First-principles data

Crystal, Space group, System, Theory, Remark, Result, experimental value
orthorhombic InAl3P4, #69, on the lattice of InAl3As4, DFT-HSE06, -, density of states within about 0.2 eV of the Fermi energy 0.383 states/eV per atom, -
Y4SiGeTe2, Imma, Imma order with 46% unlike pairs, DFT-PBEsol, -, mean atomic volume 26.3 Å3/atom, -
monoclinic Ag3SbO4, #15, -, HSEsol, -, calculated energy gap 0.72 eV, -
rhombohedral HgSbP, #160, -, DFT-PBEsol, -, mean atomic volume 24.7 Å3/atom, -
Ca8Te3SeF8, C2/m, -, DFT-HSE06, -, calculated minimum direct energy gap 2.529 eV, -
A15 Nb3Si, Pm-3n, -1.2% biaxial strain in the (111) plane, DFT-r2SCAN, -, reflectance at 589 nm 57.14 %; real refractive index (589 nm) 3.760; absorption index k at 589 nm 3.526; real refractive index (193 nm) 1.893; absorption index k at 193 nm 2.394, -
orthorhombic Ga6AsP5, #21, -, PET-MAD-S 1.6 (machine-learned potential), -, Debye temperature ΘD from the average sound velocity 398.9 K, -
tetragonal YCrRh6, #123, on the lattice of YCrPt6, DFT-PBEsol, doubtful, "max. atomic spin moment ms 0.433 μ_B; spin-orbit-induced magnetic anisotropy energy (positive for an easy axis) 0.005 meV per atom; volumetric magnetocrystalline anisotropy Kmc (positive for easy axis, negative for easy plane) 0.048 MJ/m³", -
Rb2TeO2F4, I4/m, -, DFT-r2SCAN, doubtful, hole effective mass (harmonic mean over directions) 6.053 m_0, -
tetragonal Y2AsBi, #123, -, SevenNet-0 (machine-learned potential), -, mean atomic volume 28.7 Å3/atom, -
cubic InTi4NiSe8, #216, -, DFT-r2SCAN, doubtful, calculated energy gap 0.00 eV, -
tetragonal V3Cr2, #139, -, SevenNet-l3i5 (machine-learned potential), without LO-TO splitting, highest-frequency Γ mode without LO–TO splitting 263 cm⁻¹, -
rhombohedral Y3Fe2Co6Ni, #166, -, PBEsol+SOC, -, net magnetization 0.94 μ_B/atom, -
cubic CsRbV2N4, #216, -2.4% biaxial strain in the (001) plane, DFT-PBEsol, -, mean atomic volume 17.3 Å3/atom, -
cubic BeHg3S4, #215, +1.2% biaxial strain in the (001) plane, DFT-HSE06, -, calculated energy gap 1.33 eV, -
FeIr6Cu, P4/mmm, -3.6% uniaxial strain along [110], HSE12s, -, net magnetization 0.84 μ_B/atom, -
monoclinic La5ScSb6, #12, -, optB88-vdW, doubtful: it includes the strain energy of another functional's geometry, ΔHf -1.21 eV per atom, -
monoclinic RuPN, #8, -, PET-OMat-S (machine-learned potential), -, mean atomic volume 11.7 Å3/atom, -
tetragonal MnBiO4, #141, spins up-up-down-down, DFT-HSE06, -, max. atomic spin moment ms 1.843 μ_B; relative total energy (ferromagnetic start = 0) -1.524 meV per Mn atom, -
antiperovskite Ti3AlC, -, -, SevenNet-l3i5 (machine-learned potential), -, mean atomic volume 14.6 Å3/atom, -
tetragonal Fe2AgIn3, #123, -, DFT-PBEsol, -, ΔHf 0.22 eV per atom, -
2H-GaS, -, -0.75% uniaxial strain along [11-20], optB88-vdW, -, calculated minimum direct energy gap 1.807 eV, unstrained GaS (P63/mmc): smallest direct gap 3.05 eV
monoclinic Hf4Pt3Ag, #6, -, SevenNet-0 (machine-learned potential), -, mean atomic volume 19.3 Å3/atom, -
tetragonal Sc2OS2, #129, +2.4% biaxial strain in the (001) plane, TM, -, density of states within about 0.2 eV of the Fermi energy 0.169 states/eV per atom; strain energy Es 12.19 meV per atom; average of the two in-plane principal stresses (tension taken as positive) 4.801 GPa, -